Computed values

1. TaNi4Al5 (P4/mmm): DFT-PBEsol atomic volume 12.6 Å3/atom
2. NiCoGe (I4mm): hybrid DFT (HSE06) (remark: doubtful: it relaxed to a cell whose proportions differ from the given one's by over 8%) atomic volume 12.4 Å3/atom
3. TiMo₂TaSi₄ (Pmm2), -1.2% biaxial strain parallel to (100): DFT (r2SCAN) atomic volume 14.7 Å3/atom
4. Ba₂HfTaO₆ (P4/mmm), -1% biaxial strain parallel to (110): MACE-MPA-0 (machine-learned potential) atomic volume 14.3 Å3/atom
5. Ga₇N₅P₂ (I4̄m2), uniaxial [001] strain of -2%: PET-OMAD-S (machine-learned potential) atomic volume 13.4 Å3/atom
6. PbH₃Br (Cmc2₁), under 2.5 GPa pressure: HSE06+D3 atomic volume 16.9 Å3/atom
7. Si₂C₃ (Imm2): r2SCAN+rVV10 atomic volume 10.4 Å3/atom
8. SnPt3Te8 (P-3m1), +1% biaxial strain in the (0001) plane: r2SCAN+D3(BJ) atomic volume 26.3 Å3/atom
9. Ni₃Pd₃Sn₂ (P2₁/m): SG4 atomic volume 14.2 Å3/atom
10. ordered PtSSe₀.₅Te₀.₅ (P2₁/m), under 1 GPa pressure: rev-vdW-DF2 atomic volume 20.2 Å3/atom
11. ZrNi2In5 (I4/mmm), +1% biaxial strain in the (001) plane: PET-MAD-S 1.6 (machine-learned potential) atomic volume 18.9 Å3/atom
12. Rb₂Hg₃Sn₂S₈ (P1̄): PET-MAD-S 1.6 (machine-learned potential) atomic volume 29.5 Å3/atom
13. C₆H₆N₄O₂ (P1̄), -1.5% biaxial strain parallel to (001): r2SCAN+D3(BJ) atomic volume 8.9 Å3/atom [observed: unstrained C6H6N4O2 (P-1): volume 9.31 Å³/atom (153 K, diffraction)]
14. wurtzite ZnTe (P6₃mc), uniaxial [112̄0] strain of +2%: hybrid DFT (HSE06) atomic volume 29.3 Å3/atom [observed: unstrained ZnTe (P63mc): volume 27.59 Å³/atom (diffraction)]
15. GeSi₅ (P3̄m1), uniaxial [0001] strain of +2%: GFN1-xTB (tight binding) atomic volume 22.5 Å3/atom
16. AgAuGa₂Se₄ (I4̄): SG4 atomic volume 24.1 Å3/atom
17. Fr₂PdF₅ (P4/mmm), -1% biaxial strain parallel to (001): PET-MAD-S 1.6 (machine-learned potential) atomic volume 21.6 Å3/atom
18. Ge₂MgSSe₂ (P3̄m1): DFT-PBEsol atomic volume 20.5 Å3/atom
19. ordered Sn₀.₇₅Si₀.₂₅ (Imm2): DFT-PBEsol atomic volume 30.5 Å3/atom
20. C₄H₈I₄Sn (P4̄2₁c), +1% biaxial strain parallel to (110): DFT (LDA) atomic volume 17.3 Å3/atom [observed: unstrained C4H8I4Sn (P-421c): volume 19.25 Å³/atom (298 K, diffraction)]
21. HfPdCu (I4mm), -1% biaxial strain parallel to (110): SevenNet-l3i5 (machine-learned potential) atomic volume 15.8 Å3/atom
22. C20Cl14N4 (P-1), at 3 GPa: r2SCAN+D3(BJ) atomic volume 14.6 Å3/atom
23. HfTaV₂O₆ (R3): DFT (r2SCAN) (remark: not the ground state) atomic volume 11.4 Å3/atom
24. Sc4Pt3In (R-3m): DFT (r2SCAN) atomic volume 18.8 Å3/atom
25. TiCo (Pm3̄m), uniaxial [111] strain of -3.6%: PET-OMat-S (machine-learned potential) atomic volume 13.1 Å3/atom
26. Ga₂Al₂BAs₅ (R3m): GFN1-xTB (tight binding) atomic volume 20.9 Å3/atom
27. ordered Mo₀.₂₅W₀.₇₅S₀.₂₅Se₁.₇₅ (Cm): rev-vdW-DF2 atomic volume 20.3 Å3/atom
28. WSeS (C2/m), C2/m order with 55% unlike pairs: r2SCAN+D3(BJ) atomic volume 19.3 Å3/atom
29. Sc3CoGa3Ge2 (P-62m): DFT-PBEsol atomic volume 16.3 Å3/atom
30. YPd₅Al₂ (I4/mmm), under 20 GPa pressure: PET-OMat-S (machine-learned potential) atomic volume 14.3 Å3/atom
31. Ru2NiCu2Al5 (Cm): DFT (r2SCAN) atomic volume 14.2 Å3/atom
32. Mn₄FePtNi₄ (P4mm), +0.8% biaxial strain parallel to (001): DFT-PBEsol atomic volume 12.1 Å3/atom